Relaxed structures from a DFT study of Ge on As's site in GaAs (F-43m)

They can include metastable forms and reference structures, such as a clean host or a free molecule. Learned potentials proposed many of the starting structures, and made any amorphous part.

A periodic cell (As26Ga27Ge, charge -1), relaxed in r2SCAN:
54
Lattice="-8.502 0 8.502 0 8.502 8.502 -8.502 8.502 0" pbc="T T T"
Ga -5.666 2.841 2.832
Ga -8.51 5.681 2.842
Ga -11.326 8.496 2.838
As -7.071 7.093 4.247
As -4.247 4.263 4.25
As -9.922 9.931 4.255
Ga -8.501 2.834 5.688
Ga -2.832 2.835 5.665
Ga -5.682 5.674 5.664
Ga -14.163 8.497 5.674
Ga -8.506 8.496 5.657
As -7.061 4.249 7.089
As -9.91 7.078 7.089
As -4.243 7.086 7.078
As -12.744 9.93 7.077
As -7.085 9.921 7.079
As -9.915 12.764 7.082
Ga -11.314 2.835 8.501
Ga -8.497 5.649 8.503
Ga -14.16 5.682 8.494
Ga -16.959 8.536 8.545
Ga -11.342 8.497 8.496
Ga -5.662 8.502 8.496
Ga -14.189 11.299 8.524
Ga -8.5 11.342 8.501
Ga -11.333 14.175 8.513
As -9.911 4.25 9.94
As -12.752 7.094 9.931
As -7.082 7.085 9.917
Ge -15.584 9.942 9.916
As -9.921 9.922 9.917
As -4.243 9.921 9.92
As -12.753 12.754 9.9
As -7.084 12.768 9.919
As -9.916 15.594 9.906
Ga -11.335 5.676 11.32
Ga -14.211 8.539 11.291
Ga -8.502 8.503 11.338
Ga -16.976 11.3 11.312
Ga -11.353 11.338 11.337
Ga -14.171 14.154 11.333
As -12.759 9.901 12.744
As -15.602 12.753 12.749
As -12.754 15.579 12.749
As -9.92 7.088 12.758
As -7.08 9.923 12.758
As -9.915 12.742 12.754
Ga -11.334 8.525 14.168
Ga -14.166 11.336 14.151
Ga -16.986 14.177 14.17
Ga -11.333 14.163 14.17
As -9.907 9.899 15.597
As -12.75 12.743 15.588
As -15.594 15.595 15.59

A periodic cell (As26Ga27Ge, charge +1), relaxed in r2SCAN:
54
Lattice="-8.502 0 8.502 0 8.502 8.502 -8.502 8.502 0" pbc="T T T"
Ga -2.825 0.008 2.824
Ga -8.505 5.681 2.837
As -4.251 4.235 4.246
As -9.901 9.908 4.237
As -7.072 7.072 4.25
Ga -5.675 0.007 5.67
Ga -8.509 2.837 5.676
Ga -2.833 2.851 5.666
Ga -11.333 5.674 5.668
Ga -5.668 5.68 5.662
Ga -8.491 8.507 5.663
As -7.081 4.247 7.079
As -9.919 7.086 7.083
As -4.244 7.072 7.079
As -12.764 9.909 7.097
As -7.077 9.913 7.083
As -9.913 12.736 7.086
Ga -11.323 2.835 8.494
Ga -5.694 2.871 8.527
Ga -14.163 5.682 8.498
Ga -8.504 5.679 8.497
Ga -2.827 5.681 8.499
Ga -16.976 8.538 8.525
Ga -11.339 8.51 8.511
Ga -5.663 8.505 8.498
Ga -8.494 11.337 8.506
As -9.917 4.246 9.921
As -12.75 7.076 9.929
As -7.082 7.076 9.917
Ge -15.586 9.898 9.916
As -9.918 9.915 9.924
As -4.246 9.912 9.913
As -12.746 12.751 9.918
As -7.083 12.753 9.918
As -9.919 15.574 9.908
Ga -8.47 2.87 11.315
Ga -11.339 5.681 11.333
Ga -5.659 5.683 11.34
Ga -14.197 8.539 11.312
Ga -8.501 8.506 11.336
Ga -11.344 11.339 11.344
Ga -5.672 11.338 11.327
As -9.92 7.074 12.755
As -12.752 9.893 12.751
As -7.088 9.915 12.754
As -9.918 12.743 12.755
As -15.581 12.752 12.759
As -12.744 15.589 12.757
Ga -8.5 5.682 14.172
Ga -11.334 8.524 14.169
Ga -14.158 11.338 14.163
As -9.913 9.891 15.588
As -12.745 12.743 15.586
As -15.594 15.574 15.585

A periodic cell (As26Ga27Ge, charge +1, net moment 2 μB), relaxed in r2SCAN:
54
Lattice="-8.502 0 8.502 0 8.502 8.502 -8.502 8.502 0" pbc="T T T"
Ga -2.839 2.838 0.001
Ga -0.016 2.823 2.836
Ga -8.491 5.683 2.834
As -4.254 4.257 4.246
As -7.072 7.094 4.246
As -9.93 9.907 4.266
Ga -2.833 2.865 5.666
Ga -11.332 5.665 5.668
Ga -5.673 5.679 5.664
Ga -8.499 8.499 5.673
Ga -2.835 8.5 5.666
Ga -5.662 11.337 5.674
As -7.081 4.241 7.085
As -9.912 7.069 7.086
As -4.254 7.082 7.089
As -12.734 9.905 7.071
As -7.082 9.915 7.084
As -9.906 12.757 7.094
Ga -8.508 0.053 8.485
Ga -5.662 2.822 8.479
Ga -14.166 5.683 8.507
Ga -8.498 5.659 8.507
Ga -2.829 5.682 8.497
Ga -11.325 8.499 8.502
Ga -5.672 8.506 8.506
Ga -8.491 11.338 8.507
As -9.919 4.242 9.923
As -12.751 7.094 9.923
As -7.083 7.076 9.918
Ge -15.578 9.913 9.929
As -9.913 9.916 9.916
As -4.251 9.916 9.92
As -12.75 12.736 9.919
As -7.08 12.758 9.918
As -9.907 15.597 9.922
Ga -11.34 5.681 11.333
Ga -5.673 5.658 11.329
Ga -8.495 8.507 11.33
Ga -2.842 8.502 11.336
Ga -14.164 8.551 11.338
Ga -11.324 11.336 11.338
Ga -5.67 11.34 11.332
As -9.911 7.083 12.748
As -9.911 12.755 12.749
As -12.752 15.567 12.75
As -12.736 9.914 12.763
As -7.081 9.917 12.751
As -15.586 12.736 12.753
Ga -8.5 5.681 14.17
Ga -5.664 8.501 14.157
Ga -8.501 11.339 14.164
As -9.933 9.918 15.572
As -12.753 12.754 15.589
As -15.582 15.595 15.593

A periodic cell (As26Ga27Ge, net moment 1 μB), relaxed in r2SCAN:
54
Lattice="-8.502 0 8.502 0 8.502 8.502 -8.502 8.502 0" pbc="T T T"
Ga -8.508 5.678 2.834
As -4.248 4.25 4.245
As -7.073 7.082 4.243
As -9.913 9.914 4.241
Ga -8.504 2.833 5.679
Ga -2.833 2.84 5.661
Ga -5.676 5.678 5.658
Ga -8.497 8.5 5.657
As -7.071 4.248 7.081
As -9.915 7.08 7.082
As -4.246 7.081 7.074
As -12.754 9.915 7.084
As -7.08 9.917 7.077
As -9.915 12.747 7.08
Ga -11.318 2.834 8.494
Ga -5.694 2.83 8.521
Ga -14.162 5.679 8.492
Ga -8.499 5.664 8.498
Ga -2.834 5.673 8.499
Ga -16.971 8.53 8.527
Ga -11.339 8.501 8.5
Ga -5.663 8.505 8.496
Ga -8.496 11.337 8.501
As -9.916 4.249 9.927
As -12.752 7.084 9.924
As -7.08 7.08 9.916
Ge -15.591 9.914 9.909
As -9.919 9.917 9.917
As -4.243 9.917 9.914
As -12.753 12.747 9.903
As -7.082 12.758 9.915
As -9.92 15.579 9.901
Ga -8.475 2.831 11.304
Ga -11.338 5.679 11.323
Ga -14.206 8.537 11.294
Ga -8.5 8.505 11.334
Ga -11.349 11.335 11.334
Ga -5.668 11.339 11.329
Ga -14.166 14.165 11.332
Ga -11.329 17 11.328
As -12.76 9.896 12.739
As -15.595 12.748 12.747
As -9.917 12.739 12.749
As -9.92 7.082 12.752
As -7.082 9.917 12.753
As -12.75 15.579 12.751
Ga -8.495 5.674 14.164
Ga -11.337 8.525 14.161
Ga -14.164 11.336 14.151
Ga -11.332 14.165 14.168
Ga -14.17 17.001 14.171
As -9.912 9.894 15.587
As -12.749 12.74 15.583
As -15.596 15.579 15.581

A periodic cell (As63Ga64Ge, charge +1), relaxed in r2SCAN:
128
Lattice="-11.336 0 11.336 0 11.336 11.336 -11.336 11.336 0" pbc="T T T"
Ga -2.826 0.006 2.822
Ga -11.338 8.516 2.836
As -4.248 4.241 4.25
As -7.086 7.076 4.25
As -12.737 12.747 4.237
As -9.906 9.907 4.256
Ga -5.667 0.004 5.669
Ga -2.824 2.838 5.659
Ga -11.337 5.673 5.67
Ga -5.671 5.668 5.665
Ga -14.172 8.51 5.671
Ga -8.505 8.502 5.669
Ga -11.325 11.339 5.661
As -7.087 4.241 7.088
As -9.917 7.08 7.089
As -4.25 7.071 7.085
As -12.751 9.92 7.083
As -7.083 9.912 7.083
As -15.586 12.748 7.085
As -9.911 12.751 7.082
As -12.751 15.577 7.083
Ga -8.513 0.004 8.51
Ga -11.345 2.838 8.513
Ga -5.677 2.838 8.511
Ga -14.169 5.671 8.505
Ga -8.505 5.675 8.501
Ga -17.001 8.509 8.501
Ga -11.336 8.508 8.5
Ga -5.666 8.508 8.5
Ga -14.17 11.34 8.503
Ga -8.499 11.338 8.501
Ga -11.331 14.167 8.501
Ga -14.167 17.005 8.505
As -9.915 4.251 9.918
As -12.754 7.088 9.918
As -7.083 7.078 9.917
As -15.59 9.92 9.921
As -9.918 9.915 9.919
As -4.249 9.912 9.918
As -18.436 12.747 9.934
As -12.754 12.75 9.918
As -7.082 12.751 9.918
As -15.589 15.577 9.921
As -9.918 15.582 9.917
As -12.751 18.411 9.92
Ga -14.158 2.837 11.327
Ga -17.002 5.674 11.336
Ga -11.34 5.675 11.332
Ga -5.667 5.674 11.338
Ga -19.836 8.516 11.335
Ga -14.173 8.508 11.336
Ga -8.501 8.505 11.336
Ga -2.834 8.501 11.338
Ga -17.012 11.341 11.348
Ga -11.336 11.338 11.336
Ga -5.667 11.338 11.334
Ga -14.172 14.167 11.341
Ga -8.501 14.172 11.336
Ga -11.332 17.005 11.341
Ga -8.534 2.845 11.369
Ga -22.646 11.365 11.361
As -4.247 12.752 12.745
As -12.759 21.243 12.74
As -12.752 4.25 12.756
As -15.582 7.079 12.755
As -9.919 7.08 12.753
As -18.416 9.909 12.766
As -12.753 9.915 12.754
As -7.084 9.915 12.753
Ge -21.255 12.733 12.753
As -9.918 12.748 12.753
As -15.591 12.752 12.762
As -18.42 15.588 12.753
As -12.755 15.582 12.754
As -7.081 15.582 12.752
As -15.591 18.415 12.752
As -9.919 18.421 12.754
Ga -11.301 2.845 14.14
Ga -19.864 11.367 14.146
Ga -14.169 5.674 14.168
Ga -8.496 5.678 14.175
Ga -17.004 8.502 14.167
Ga -11.336 8.505 14.171
Ga -5.664 8.508 14.171
Ga -14.171 11.338 14.172
Ga -8.501 11.338 14.171
Ga -17.014 14.174 14.181
Ga -11.336 14.172 14.171
Ga -5.665 14.168 14.166
Ga -14.171 17.009 14.171
Ga -8.505 17.005 14.167
As -12.754 7.078 15.589
As -15.589 9.913 15.588
As -9.919 9.915 15.588
As -18.419 12.734 15.589
As -7.083 12.749 15.589
As -12.754 12.751 15.589
As -21.255 15.588 15.589
As -15.585 15.586 15.588
As -9.919 15.582 15.59
As -18.418 18.425 15.591
As -12.756 18.42 15.591
As -15.583 21.256 15.586
Ga -11.333 5.675 17.005
Ga -14.171 8.509 17.006
Ga -8.501 8.508 17.008
Ga -17.004 11.347 17.005
Ga -11.338 11.339 17.006
Ga -19.827 14.173 16.995
Ga -14.173 14.174 17.008
Ga -8.506 14.168 17.006
Ga -17.003 17.008 17.004
As -12.754 9.912 18.423
As -15.586 12.745 18.421
As -9.927 12.752 18.425
As -18.419 15.586 18.423
As -12.753 15.586 18.421
As -21.255 18.415 18.417
As -15.585 18.415 18.422
As -18.421 21.256 18.425
Ga -14.17 11.347 19.838
Ga -17 14.174 19.836
Ga -19.836 17.01 19.838
Ga -22.669 19.838 19.837
As -21.268 21.243 21.25
As -12.754 12.733 21.254
As -15.587 15.584 21.256
As -18.417 18.42 21.253

A periodic cell (As63Ga64Ge, net moment 1 μB), relaxed in r2SCAN:
128
Lattice="-11.336 0 11.336 0 11.336 11.336 -11.336 11.336 0" pbc="T T T"
Ga -5.667 2.836 2.831
Ga -8.503 5.676 2.834
Ga -11.338 8.518 2.834
Ga -14.157 11.336 2.83
As -4.248 4.251 4.249
As -12.748 12.762 4.244
As -7.082 7.086 4.254
As -9.908 9.913 4.253
Ga -8.506 2.836 5.67
Ga -2.834 2.834 5.665
Ga -11.34 5.67 5.671
Ga -5.669 5.668 5.667
Ga -14.168 8.504 5.665
Ga -8.509 8.504 5.666
Ga -11.335 11.336 5.653
As -7.087 4.251 7.088
As -9.921 7.086 7.083
As -4.252 7.084 7.084
As -12.75 9.919 7.083
As -7.083 9.915 7.078
As -15.588 12.745 7.085
As -9.922 12.751 7.08
As -12.753 15.585 7.081
Ga -11.338 2.832 8.514
Ga -5.671 2.834 8.503
Ga -14.17 5.668 8.502
Ga -8.511 5.675 8.498
Ga -2.836 5.667 8.5
Ga -17.007 8.504 8.505
Ga -11.336 8.502 8.501
Ga -5.67 8.508 8.501
Ga -19.842 11.335 8.516
Ga -14.168 11.334 8.504
Ga -8.5 11.337 8.494
Ga -11.333 14.172 8.5
As -9.91 4.253 9.916
As -12.752 7.084 9.92
As -7.084 7.08 9.915
As -15.589 9.919 9.922
As -9.917 9.919 9.916
As -4.246 9.915 9.914
As -18.428 12.762 9.924
As -12.752 12.754 9.92
As -7.083 12.751 9.916
As -15.592 15.585 9.92
As -9.919 15.59 9.918
As -12.759 18.42 9.914
Ga -14.158 2.832 11.335
Ga -17.001 5.67 11.332
Ga -11.338 5.663 11.335
Ga -5.667 5.674 11.341
Ga -19.839 8.518 11.334
Ga -14.171 8.502 11.336
Ga -8.501 8.502 11.334
Ga -17.02 11.336 11.338
Ga -11.336 11.336 11.336
Ga -5.662 11.337 11.333
Ga -14.172 14.172 11.339
Ga -8.5 14.173 11.333
Ga -11.336 17.012 11.335
Ga -14.171 19.838 11.339
Ga -22.65 11.365 11.359
Ga -19.873 14.164 11.368
Ge -21.26 12.736 12.749
As -18.419 15.589 12.743
As -12.758 21.247 12.739
As -12.756 4.253 12.762
As -15.589 7.086 12.752
As -9.92 7.083 12.753
As -18.421 9.914 12.765
As -12.756 9.919 12.755
As -7.083 9.919 12.751
As -15.592 12.751 12.751
As -9.919 12.755 12.753
As -4.248 12.751 12.755
As -12.754 15.59 12.754
As -7.086 15.59 12.752
As -15.587 18.42 12.754
As -9.92 18.424 12.753
Ga -19.867 11.368 14.143
Ga -22.639 14.164 14.136
Ga -14.173 5.675 14.162
Ga -17.007 8.504 14.164
Ga -11.338 8.502 14.171
Ga -5.668 8.502 14.17
Ga -14.178 11.337 14.172
Ga -8.503 11.336 14.169
Ga -17.018 14.168 14.171
Ga -11.339 14.172 14.172
Ga -19.838 16.999 14.17
Ga -14.175 17.005 14.173
As -12.756 7.08 15.589
As -15.594 9.915 15.59
As -9.922 9.919 15.589
As -18.42 12.739 15.589
As -12.756 12.751 15.589
As -7.087 12.754 15.586
As -21.267 15.589 15.589
As -15.591 15.582 15.586
As -9.92 15.59 15.587
As -18.422 18.419 15.586
As -12.751 18.419 15.584
As -15.586 21.255 15.583
Ga -11.331 5.675 17.006
Ga -14.17 8.508 17.003
Ga -8.502 8.502 17.005
Ga -17.005 11.347 17.003
Ga -11.339 11.337 17.011
Ga -5.671 11.334 17.001
Ga -19.838 14.169 16.991
Ga -14.174 14.172 17.007
Ga -17.004 17.005 17.005
As -12.758 9.915 18.427
As -15.588 12.751 18.42
As -9.918 12.751 18.425
As -18.422 15.582 18.417
As -12.753 15.582 18.424
As -21.255 18.42 18.422
As -15.587 18.423 18.422
As -18.425 21.255 18.423
Ga -14.173 11.347 19.836
Ga -17.001 14.172 19.835
Ga -19.835 17.006 19.834
Ga -22.669 19.838 19.837
As -12.757 12.738 21.251
As -15.584 15.582 21.256
As -18.424 18.42 21.258
As -21.27 21.248 21.251

A periodic cell (As63Ga64Ge, charge -1), relaxed in r2SCAN:
128
Lattice="-11.336 0 11.336 0 11.336 11.336 -11.336 11.336 0" pbc="T T T"
Ga -5.664 2.833 2.834
Ga -8.503 5.672 2.834
Ga -11.338 8.515 2.836
Ga -14.156 11.334 2.836
As -4.248 4.252 4.252
As -7.084 7.088 4.252
As -9.907 9.918 4.251
As -12.754 12.765 4.252
Ga -8.502 2.833 5.673
Ga -11.34 5.668 5.67
Ga -5.67 5.666 5.666
Ga -14.171 8.5 5.669
Ga -8.512 8.503 5.667
Ga -17.003 11.331 5.67
Ga -11.338 11.334 5.654
Ga -14.17 14.16 5.668
As -7.084 4.252 7.088
As -9.92 7.085 7.085
As -4.251 7.085 7.085
As -12.752 9.919 7.084
As -7.085 9.918 7.083
As -15.587 12.751 7.085
As -9.92 12.752 7.079
As -12.754 15.587 7.082
Ga -11.337 2.833 8.517
Ga -14.17 5.666 8.503
Ga -8.512 5.668 8.502
Ga -17.004 8.501 8.503
Ga -11.34 8.499 8.502
Ga -5.67 8.504 8.504
Ga -19.836 11.334 8.517
Ga -14.172 11.331 8.501
Ga -8.504 11.336 8.498
Ga -17.004 14.16 8.503
Ga -11.336 14.169 8.498
Ga -14.168 17.002 8.504
As -9.906 4.251 9.918
As -12.752 7.081 9.921
As -7.084 7.082 9.918
As -15.589 9.919 9.921
As -9.919 9.917 9.918
As -4.249 9.918 9.919
As -18.42 12.766 9.919
As -12.754 12.752 9.918
As -7.085 12.751 9.919
As -15.59 15.588 9.918
As -9.92 15.587 9.919
As -12.754 18.424 9.918
Ga -14.156 2.833 11.336
Ga -17.003 5.668 11.333
Ga -11.337 5.652 11.336
Ga -19.837 8.515 11.336
Ga -14.171 8.499 11.333
Ga -8.503 8.497 11.337
Ga -17.018 11.334 11.335
Ga -11.338 11.334 11.335
Ga -5.664 11.336 11.338
Ga -14.175 14.169 11.337
Ga -8.501 14.17 11.336
Ga -17.004 17.004 11.346
Ga -11.336 17.008 11.337
Ga -14.169 19.839 11.346
Ga -22.639 11.369 11.37
Ga -19.869 14.139 11.367
As -18.419 15.587 12.74
As -12.753 21.254 12.741
As -12.754 4.251 12.767
As -15.588 7.085 12.753
As -9.919 7.078 12.753
As -18.421 9.919 12.766
As -12.754 9.918 12.754
As -7.084 9.917 12.753
Ge -21.254 12.757 12.752
As -15.593 12.752 12.752
As -9.919 12.752 12.753
As -4.245 12.752 12.754
As -12.754 15.587 12.753
As -7.085 15.587 12.754
As -15.586 18.421 12.754
As -9.919 18.425 12.753
Ga -19.872 11.369 14.137
Ga -22.641 14.138 14.139
Ga -14.17 5.667 14.161
Ga -17.005 8.503 14.161
Ga -11.335 8.497 14.169
Ga -14.175 11.336 14.169
Ga -8.501 11.334 14.172
Ga -17.018 14.17 14.171
Ga -11.337 14.17 14.172
Ga -19.838 16.988 14.171
Ga -14.172 17.004 14.174
Ga -17.003 19.835 14.174
As -12.754 7.082 15.588
As -15.589 9.918 15.588
As -9.919 9.917 15.588
As -18.421 12.739 15.587
As -12.754 12.751 15.588
As -7.084 12.752 15.588
As -21.268 15.587 15.588
As -15.589 15.584 15.585
As -9.918 15.587 15.588
As -18.423 18.417 15.585
As -12.752 18.422 15.586
As -15.585 21.255 15.586
Ga -14.168 8.504 17.003
Ga -17.006 11.345 17.003
Ga -11.335 11.336 17.009
Ga -19.838 14.17 16.99
Ga -14.171 14.172 17.006
Ga -22.662 17.003 17.004
Ga -17.005 17.002 17.004
Ga -19.835 19.835 17.005
As -12.754 9.918 18.424
As -15.587 12.752 18.421
As -9.918 12.752 18.427
As -18.423 15.584 18.419
As -12.751 15.584 18.423
As -21.254 18.421 18.422
As -15.587 18.419 18.422
As -18.423 21.255 18.423
Ga -14.169 11.346 19.84
Ga -17.003 14.172 19.837
Ga -19.835 17.004 19.837
Ga -22.662 19.839 19.84
As -12.753 12.739 21.255
As -15.585 15.584 21.258
As -18.423 18.422 21.257
As -21.268 21.255 21.256

A periodic cell (As26Ga27Ge, net moment 1 μB), relaxed in HSE06:
54
Lattice="-8.502 0 8.502 0 8.502 8.502 -8.502 8.502 0" pbc="T T T"
Ga -8.505 5.673 2.833
As -4.251 4.247 4.243
As -7.077 7.077 4.246
As -9.91 9.909 4.239
Ga -2.834 2.846 5.661
Ga -5.672 5.678 5.659
Ga -8.495 8.499 5.661
As -7.08 4.252 7.074
As -9.917 7.08 7.079
As -4.247 7.081 7.075
As -12.758 9.909 7.087
As -7.08 9.916 7.079
As -9.916 12.746 7.082
Ga -5.691 2.852 8.519
Ga -14.164 5.673 8.493
Ga -8.5 5.669 8.497
Ga -2.832 5.677 8.496
Ga -16.981 8.524 8.517
Ga -11.336 8.499 8.503
Ga -5.663 8.503 8.494
Ga -8.497 11.335 8.499
As -9.922 4.251 9.917
As -12.75 7.078 9.92
As -7.082 7.083 9.915
Ge -15.588 9.899 9.91
As -9.917 9.917 9.916
As -4.248 9.916 9.913
As -12.745 12.753 9.911
As -7.083 12.753 9.914
As -9.92 15.576 9.907
Ga -8.476 2.851 11.307
Ga -11.337 5.678 11.326
Ga -5.664 5.67 11.332
Ga -14.194 8.528 11.307
Ga -8.502 8.503 11.333
Ga -2.83 8.499 11.324
Ga -11.342 11.334 11.337
Ga -5.669 11.336 11.328
As -12.752 9.901 12.747
As -7.084 9.916 12.75
As -9.917 12.745 12.75
As -9.921 7.082 12.751
As -15.588 12.753 12.754
As -12.747 15.581 12.751
Ga -8.499 5.677 14.166
Ga -11.335 8.52 14.164
Ga -5.671 8.498 14.166
Ga -14.162 11.334 14.157
Ga -8.505 11.333 14.173
Ga -11.333 14.164 14.166
As -9.917 9.9 15.582
As -12.749 12.744 15.583
As -15.592 15.576 15.579
Ga -11.325 11.333 16.994

A periodic cell (As26Ga27Ge, charge -1), relaxed in HSE06:
54
Lattice="-8.502 0 8.502 0 8.502 8.502 -8.502 8.502 0" pbc="T T T"
Ga -5.666 2.841 2.832
Ga -8.51 5.681 2.842
Ga -11.326 8.496 2.838
As -7.071 7.093 4.247
As -4.247 4.263 4.25
As -9.922 9.931 4.255
Ga -8.501 2.834 5.688
Ga -2.832 2.835 5.665
Ga -5.682 5.674 5.664
Ga -14.163 8.497 5.674
Ga -8.506 8.496 5.657
As -7.061 4.249 7.089
As -9.91 7.078 7.089
As -4.243 7.086 7.078
As -12.744 9.93 7.077
As -7.085 9.921 7.079
As -9.915 12.764 7.082
Ga -11.314 2.835 8.501
Ga -8.497 5.649 8.503
Ga -14.16 5.682 8.494
Ga -16.959 8.536 8.545
Ga -11.342 8.497 8.496
Ga -5.662 8.502 8.496
Ga -14.189 11.299 8.524
Ga -8.5 11.342 8.501
Ga -11.333 14.175 8.513
As -9.911 4.25 9.94
As -12.752 7.094 9.931
As -7.082 7.085 9.917
Ge -15.584 9.942 9.916
As -9.921 9.922 9.917
As -4.243 9.921 9.92
As -12.753 12.754 9.9
As -7.084 12.768 9.919
As -9.916 15.594 9.906
Ga -11.335 5.676 11.32
Ga -14.211 8.539 11.291
Ga -8.502 8.503 11.338
Ga -16.976 11.3 11.312
Ga -11.353 11.338 11.337
Ga -14.171 14.154 11.333
As -12.759 9.901 12.744
As -15.602 12.753 12.749
As -12.754 15.579 12.749
As -9.92 7.088 12.758
As -7.08 9.923 12.758
As -9.915 12.742 12.754
Ga -11.334 8.525 14.168
Ga -14.166 11.336 14.151
Ga -16.986 14.177 14.17
Ga -11.333 14.163 14.17
As -9.907 9.899 15.597
As -12.75 12.743 15.588
As -15.594 15.595 15.59

A periodic cell (As26Ga27Ge, charge +1, net moment 2 μB), relaxed in HSE06 with forces of up to 0.13 eV/Å left:
54
Lattice="-8.502 0 8.502 0 8.502 8.502 -8.502 8.502 0" pbc="T T T"
Ga -0.035 2.839 2.85
Ga -8.488 5.677 2.836
As -4.253 4.251 4.247
As -7.077 7.09 4.253
As -9.931 9.894 4.268
Ga -2.833 2.864 5.665
Ga -11.332 5.666 5.669
Ga -5.663 5.677 5.665
Ga -8.495 8.5 5.681
Ga -2.834 8.497 5.667
Ga -5.662 11.335 5.681
As -7.09 4.245 7.078
As -9.915 7.072 7.084
As -4.255 7.085 7.09
As -12.732 9.892 7.069
As -7.082 9.917 7.09
As -9.908 12.75 7.092
Ga -5.649 2.838 8.457
Ga -14.165 5.677 8.51
Ga -8.5 5.668 8.505
Ga -2.83 5.68 8.487
Ga -11.318 8.501 8.506
Ga -5.672 8.506 8.507
Ga -8.491 11.338 8.508
Ga -2.848 11.34 8.502
As -9.924 4.245 9.913
As -12.745 7.09 9.919
As -7.084 7.078 9.917
Ge -15.572 9.899 9.938
As -9.908 9.918 9.918
As -4.255 9.917 9.919
As -12.75 12.736 9.93
As -7.08 12.755 9.919
As -9.911 15.595 9.93
Ga -11.339 5.68 11.341
Ga -5.673 5.668 11.331
Ga -8.494 8.506 11.33
Ga -2.851 8.505 11.335
Ga -11.317 11.334 11.34
Ga -5.669 11.339 11.332
Ga -14.143 8.539 11.361
As -9.911 7.085 12.746
As -7.082 9.918 12.746
As -9.913 12.76 12.749
As -12.729 9.924 12.771
As -15.578 12.738 12.755
As -12.75 15.568 12.752
Ga -5.665 8.503 14.148
Ga -8.51 5.68 14.169
Ga -8.501 11.339 14.154
As -9.94 9.931 15.563
As -12.753 12.758 15.587
As -15.574 15.592 15.588
Ga -8.529 8.548 16.962

A periodic cell (As26Ga27Ge, charge +1), relaxed in HSE06:
54
Lattice="-8.502 0 8.502 0 8.502 8.502 -8.502 8.502 0" pbc="T T T"
Ga -8.503 5.679 2.836
As -4.253 4.234 4.246
As -9.898 9.894 4.234
As -7.071 7.071 4.253
Ga -2.833 2.86 5.666
Ga -11.332 5.672 5.668
Ga -5.664 5.681 5.663
Ga -8.482 8.505 5.669
As -7.087 4.25 7.078
As -9.922 7.091 7.079
As -4.247 7.074 7.082
As -12.768 9.891 7.101
As -7.077 9.914 7.089
As -9.913 12.734 7.089
Ga -8.483 0.033 8.508
Ga -5.682 2.897 8.515
Ga -14.164 5.679 8.498
Ga -8.507 5.685 8.495
Ga -2.828 5.681 8.497
Ga -11.332 8.505 8.52
Ga -5.665 8.502 8.502
Ga -8.491 11.337 8.51
As -9.921 4.251 9.914
As -12.749 7.072 9.929
As -7.082 7.074 9.918
Ge -15.587 9.873 9.919
As -9.911 9.913 9.924
As -4.252 9.915 9.913
As -12.746 12.751 9.926
As -7.082 12.756 9.919
As -9.919 15.571 9.908
Ga -8.477 2.898 11.318
Ga -11.339 5.681 11.337
Ga -5.657 5.688 11.342
Ga -14.181 8.536 11.325
Ga -8.5 8.501 11.336
Ga -2.831 8.507 11.316
Ga -11.335 11.335 11.341
Ga -5.673 11.337 11.327
As -7.088 9.914 12.748
As -9.92 7.074 12.754
As -12.746 9.905 12.757
As -9.92 12.745 12.755
As -15.577 12.754 12.76
As -12.741 15.593 12.76
Ga -8.503 5.68 14.171
Ga -11.335 8.521 14.168
Ga -5.683 8.504 14.166
Ga -14.161 11.336 14.169
Ga -8.507 11.335 14.17
As -9.921 9.902 15.582
As -12.745 12.746 15.584
As -15.596 15.569 15.581
Ga -11.33 11.335 16.997

A periodic cell (As26Ga27Ge, net moment 1 μB), relaxed in DD-RSH-CAM:
54
Lattice="-8.502 0 8.502 0 8.502 8.502 -8.502 8.502 0" pbc="T T T"
Ga -8.505 5.673 2.833
As -4.251 4.247 4.243
As -7.078 7.076 4.247
As -9.911 9.91 4.24
Ga -2.833 2.846 5.661
Ga -5.671 5.678 5.659
Ga -8.495 8.499 5.661
As -7.08 4.253 7.073
As -9.917 7.08 7.079
As -4.247 7.081 7.075
As -12.757 9.91 7.086
As -7.08 9.916 7.079
As -9.915 12.746 7.082
Ga -5.688 2.854 8.516
Ga -14.164 5.673 8.492
Ga -8.5 5.669 8.497
Ga -2.832 5.676 8.495
Ga -16.984 8.52 8.514
Ga -11.336 8.499 8.502
Ga -5.663 8.503 8.495
Ga -8.496 11.335 8.5
As -9.923 4.253 9.917
As -12.749 7.077 9.92
As -7.082 7.083 9.915
Ge -15.589 9.901 9.91
As -9.917 9.917 9.916
As -4.248 9.917 9.913
As -12.744 12.754 9.912
As -7.083 12.754 9.914
As -9.921 15.575 9.907
Ga -8.479 2.853 11.311
Ga -11.337 5.678 11.327
Ga -5.664 5.669 11.333
Ga -14.192 8.525 11.309
Ga -8.502 8.503 11.334
Ga -2.83 8.499 11.324
Ga -11.342 11.334 11.337
Ga -5.669 11.336 11.328
As -12.752 9.901 12.747
As -7.084 9.916 12.75
As -9.917 12.744 12.75
As -9.921 7.082 12.751
As -15.587 12.755 12.755
As -12.747 15.582 12.751
Ga -8.5 5.676 14.166
Ga -11.335 8.519 14.164
Ga -5.671 8.498 14.167
Ga -14.162 11.334 14.157
Ga -8.505 11.333 14.174
Ga -11.333 14.164 14.166
As -9.917 9.9 15.581
As -12.749 12.744 15.583
As -15.592 15.575 15.578
Ga -11.324 11.332 16.994
